Sn3Pb3Si2 (space group P3m1, no. 156) by r2SCAN => ΔH_f 0.28 eV/atom
ZrSiO4 (space group F-43m, no. 216) by LDA => mean atomic volume 22.8 Å³/atom [observed: ZrSiO4 (I41/amd): volume = 10.91 Å³/atom (diffraction)]